## CrMn$_2$Ni (P4/mmm, no. 123)
PBEsol results
remark: doubtful
magnetic moment: 1.05 μB per atom

## Ag$_4$Ta$_2$AsPO$_{12}$ (P1, no. 1)
PBEsol results
remark: doubtful
m$_h$* (harmonic average over directions): 2.846 mₑ

## Mg$_4$TeSe$_3$ (Pm$\bar{3}$m, no. 221), +1% biaxial strain in the (111) plane
HSE06 results
remark: without LO-TO splitting
highest optical phonon frequency at Γ: 263 cm^-1

## YCo$_4$Ga (F$\bar{4}$3m, no. 216), -3% uniaxial strain along [001], other dimensions held
SCAN results
magnetic moment: 1.00 μB per atom
measured: unstrained YCo4Ga (alloy, P6/mmm): saturation moment per atom = 0.7167 μB (4 K, magnetisation to 9 T)

## GaAlAsSb (Pmc2$_1$, no. 26), +1% biaxial strain in the (100) plane, other dimensions held
r2SCAN results
lowest zone-centre optic mode frequency (negative when imaginary): 55.56 cm^-1

## AuSnAs (C2)
r2SCAN results
cell volume per atom: 25.1 Å3/atom

## MgTiIrGa (F-43m), -1% uniaxial strain along [111]
LDA results
calculated min. direct gap: 1.112 eV

## Ru$_3$As$_2$ (P$\bar{3}$m1, no. 164)
PBEsol results
DOS near E$_F$ (about ±0.2 eV): 0.672 states/eV per atom

## ZrSc$_7$Bi$_4$ (I$\bar{4}$2m, no. 121)
SOGGA results
DOS near E$_F$ (about ±0.4 eV): 0.879 states/eV per atom

## MgZr$_2$C (P6$_3$/mmc, no. 194)
r2SCAN results
DOS near E$_F$ (about ±0.2 eV): 0.717 states/eV per atom

## MoRh$_2$Al$_3$ (P4/mmm, no. 123)
r2SCAN results
crystallographic density D$_x$: 7.652 g cm⁻³
average nearest-neighbor distance ⟨d$_{NN}$⟩: 2.592 angstrom
unit-cell edge length a: 2.943 angstrom
cell length c: 9.587 angstrom
mean distance d$_{avg}$ of the 12 nearest atoms from the Mo site: 2.814 angstrom

## Sn$_3$GeS$_2$Se$_6$ (P3m1, no. 156), +1.6% biaxial strain in the (0001) plane, other dimensions held
r2SCAN+D3(BJ) results
E$_{strain}$: 5.797 meV atom⁻¹
avg. in-plane stress (+ = tension): 2.276 GPa